r²SCAN run on Ta3O7F (No. 44) finished: theoretical band gap = 2.84 eV
r²SCAN run on Ca2RuO4 (No. 61) finished: volume = 12.8 Å³ per atom; vs experiment: volume = 12.69 Å³/atom (diffraction)